Ba<sub>2</sub>ZrSnO<sub>6</sub> (space group Fm-3m, no. 225) by r2SCAN meta-GGA → average volume per atom 14.5 A^3/atom
KTlS (space group P3m1, no. 156) by r2SCAN meta-GGA → average volume per atom 32.0 A^3/atom
GeSi<sub>4</sub> (space group C2/m, no. 12) by r2SCAN meta-GGA → formation enthalpy 0.01 eV per atom
L12 Pt<sub>3</sub>In, [001] axis strained by +3.6%, remaining dimensions unchanged by DFT-LDA → electronic DOS in a window of about ±0.2 eV centered on the Fermi energy 0.780 states/eV per atom, avg. Fermi velocity v<sub>F</sub> 3.821 10⁵ m/s, E<sub>strained</sub> − E<sub>unstrained</sub> 18.93 meV per atom, tension-positive uniaxial stress 10.09 GPa
ZrNb2Mo3 (space group P4/mmm), on the lattice of TiNb2Mo3 by r2SCAN meta-GGA → ρ<sub>0λ</sub> along c 7.010 10⁻¹⁶ Ω m²
Y<sub>2</sub>PdZnAl<sub>4</sub> (space group Amm2, no. 38) by PET-OMat-S (machine-learned potential) (remark: without LO-TO splitting) → highest optical phonon frequency at Γ 346 cm-1
Hf<sub>4</sub>Cr (space group I4/m, no. 87) by MACE-MPA-0 (machine-learned potential) → bulk modulus B 103 GPa
Mg4GeSe4S (space group Cm) by PET-OMAD-S (machine-learned potential) → formation enthalpy -1.08 eV per atom
SrPtGe<sub>3</sub> (space group I4mm, no. 107) by r2SCAN meta-GGA → volumetric mass density 8.068 g/cc, average nearest-neighbor distance 2.665 Å, lattice constant a 4.515 Å, c-axis lattice parameter 10.11 Å, average Sr-site bond length (17 nearest neighbors) 3.420 Å; vs expt.: a = 4.486, c = 10.136 Å (X-ray powder diffraction)
TaNb<sub>2</sub>Sb<sub>3</sub> (space group Imm2, no. 44) by SevenNet-l3i5+D3(BJ) (machine-learned potential) → average volume per atom 20.5 A^3/atom
Mg<sub>5</sub>STe<sub>4</sub> (space group R3m, no. 160) by r2SCAN meta-GGA → formation enthalpy -1.14 eV per atom
Pb2Zn2SeSTe2 (space group Pm) by DFT (PBEsol) (remark: without LO-TO splitting) → highest optical phonon frequency at Γ 276 cm-1